Simulation summary

| Crystal | Space group | Case | expt. | Theory | Result |
|---|---|---|---|---|---|
| NiSi64 | R-3m | - | - | r2SCAN | high-frequency dielectric constant ε∞ (r2SCAN) 12.40 |
| TiIr31 | Pm-3m | nonmagnetic calculation | - | r2SCAN | volumetric mass density 21.92 g cm⁻³; energy of cohesion 7.13 eV per atom; density of states at the Fermi level 0.872 per eV per atom |
| monoclinic TaTe2 | C2/m | - | - | vdW-DF-cx | formation enthalpy -0.4 eV per atom |
| HgAu2SnSe3S (11-1) | Cm | - | - | r2SCAN+rVV10 | E_surf 0.3 J/m^2 |
| TaFePt2 (111) | I4/mmm | - | - | r2SCAN | E_surf 2.6 J/m^2 |
| HfPdGe (101) | Pnma | - | - | r2SCAN | E_surf 2.0 J/m^2 |
| sigma-phase Ta11Pt4 | - | - | - | r2SCAN | average volume per atom 17 A^3/atom |
| eulytite (Bi4Si3O12) | - | - | optical gap = 4.35 eV (single crystal, transmission cut-off wavelength) | HSE06 | theoretical VBM–CBM gap 5.4 eV |